At the LDA level, Ga3 In1 N6 Sc2 (space group P3m1, No. 156) shows a mean electron mass of 0.25 m_e. In the lab, unstrained FeB (FeB type, Pnma) shows a saturation moment per atom of 0.56 μB (bulk magnetic measurements). According to PBEsol, B27 FeB (-0.8% biaxial strain in the (001) plane) has a net moment of 0.56 μB/atom. At the PBE+U level, Fe1 Mn2 Na6 O6 (space group C2/c, No. 15) shows a lattice constant a of 12.69 Å, a lattice constant b of 11.95 Å, a lattice constant c of 6.176 Å and a β of the conventional cell of 117.7 °. According to r²SCAN, Co3 Cu3 Ni4 (space group P3m1, No. 156) (+1% biaxial strain in the (0001) plane) has a net moment of 0.79 μB/atom. At the PBEsol level, Se1 Te7 Ti2 W2 (space group P3m1, No. 156) (remark: doubtful: it includes the strain energy of another functional's geometry) shows an energy of formation of -0.37 eV/atom. At the LDA level, ordered Ga0.4Al0.6As (space group R3m, No. 160) shows a calculated smallest direct gap of 1.082 eV. At the GW (G0W0 from LDA) level, Ca1 I2 (space group Pnnm, No. 58) shows a calculated smallest direct gap of 5.540 eV. When unstrained Ag2 K1 P1 S4 (I-42m) is measured, the band gap is 2.92 eV (powder, optical absorption edge). At the B3LYP level, Ag2 K1 P1 S4 (space group I-42m, No. 121) (+3% biaxial strain in the (100) plane, other dimensions held) shows a calculated band gap of 2.53 eV. According to PBEsol, Ge2 Ru6 Si1 (space group P-6, No. 174) has a density of states within about 0.2 eV of the Fermi level of 0.801 states/eV per atom. At the PBE level, BaSrTi2O6 (space group P4mm) (-1.2% uniaxial strain along [100]) shows a lowest optical phonon at the zone centre (negative if imaginary) of -108.1 cm⁻¹. According to PBEsol, Cl4 Cs1 In1 (space group P42/nmc, No. 137) (-0.75% biaxial strain in the (001) plane) has an energy relative to the unstrained cell of 0.371 meV/atom, a mean in-plane stress, positive in tension of -0.134 GPa and a hole mass (harmonic mean over directions) of 5.999 m_e. At the PBE+D3(BJ) level, Au1 Bi4 Cu1 Sn4 (space group C2, No. 5) (+0.8% biaxial strain in the (001) plane) shows a density of states within about 0.2 eV of the Fermi level of 0.515 states/eV per atom.